MoO3-II, substitutional nitrogen impurity at the oxygen site (2-fold site), N doping level: 16.7% by rev-vdW-DF2 => computed largest gap near EF 0.792 eV, computed HOMO-LUMO energy gap ΔEHL 0.000 eV [experiment: undoped MoO3 (orthorhombic alpha-MoO3, Pnma): band gap = 3.2 eV]
PtSe2Te2Ti [P3m1], substitutional bismuth impurity at the tellurium site (site 2 of 4), Bi doping level: 8.33% by PBE+D3(BJ) => near-Fermi-level density of states (DOS, window half-width ≈ 0.4 eV) 0.421 states/eV per atom
Cd3SSe2 [P-3m1], substitutional antimony impurity at the sulfur site, 1 of 4 replaced by PBEsol => lattice parameter a 3.965 Å, c-axis length 9.738 Å, mean distance between the dopant and its 6 nearest neighbours 2.867 Å, per-atom volume change ΔV/V0 2.793 %
HgSSeZn [P3m1], (11-20) face, 4.0 Å thick film by PET-MAD-S 1.6 (machine-learned potential) => surface energy γ 0.19 J m-2
CsCl-type CsH [Pm-3m], (110) face, 5.4 Å thick film by PBE+D3(BJ) => electron affinity 0.67 eV
CdHgSTe [R3m] by PET-OMat-S (machine-learned potential) => G_VRH 9.48 GPa, aggregate Young's modulus Y (VRH) 26.24 GPa, elastic modulus C11 56.80 GPa, elastic modulus C12 27.68 GPa, elastic modulus C13 25.41 GPa, elastic modulus C33 69.65 GPa
Pt2Mo-type Ni2V, (001) face, 11.3 Å thick film by optB86b-vdW => work function φ 5.09 eV
GeSi2 [P3m1], (11-20) face, film thickness: 3.9 Å, termination: H by PBE => computed band-gap energy 2.13 eV
zircon-type ScPO4 [I41/amd] by LDA => cell volume per atom 10.1 Å³/atom [experiment: volume = 10.43 Å³/atom (diffraction)]
Cr5W2 [C2/m], (110) face, 8.0 Å thick film by r2SCAN (remark: doubtful) => near-Fermi-level density of states (DOS, window half-width ≈ 0.2 eV) 0.953 states/eV per atom
As2GaIn2Sb [P3m1], neutral gallium vacancy defect (next to 1 As and 3 Sb), 48-atom simulation cell by BLYP => computed HOMO-LUMO energy gap ΔEHL 0.000 eV
ordered Hg0.2Zn0.8S [R3m] by PBEsol (remark: without LO-TO splitting) => top zone-centre optical mode 341 cm-1
Ge2SiN4 [Pm] by PBEsol (remark: doubtful) => formation energy from the elements -0.50 eV atom⁻¹
ordered Ge0.25Si0.75O2 [P2/m], substitutional nitrogen impurity at the oxygen site (site 3 of 4), 1 of 32 replaced by PBEsol0 (remark: doubtful) => computed largest gap near EF 3.678 eV
ordered GeSe0.5Te0.5 [Cm], (010) face, 8.1 Å thick film by LDA => ionization potential (IP) 5.14 eV
HfO2 [P42/nmc], (100) surface, 8.9 Å film by r²SCAN+D3(BJ) => electron affinity 1.56 eV [experiment: HfO2 (phase not stated): electron affinity = 2.7 eV]